First-principles data

Compound  Space group  System  Theory  V/N [Å^3/atom]  experiment
C32H34N2O2S2  No. 2  at 1.5 GPa  PET-OMat-S+D3(BJ) (machine-learned potential)  8.3  C32H34N2O2S2 (P-1) at ambient pressure: volume = 9.44 Å³/atom (173 K, diffraction)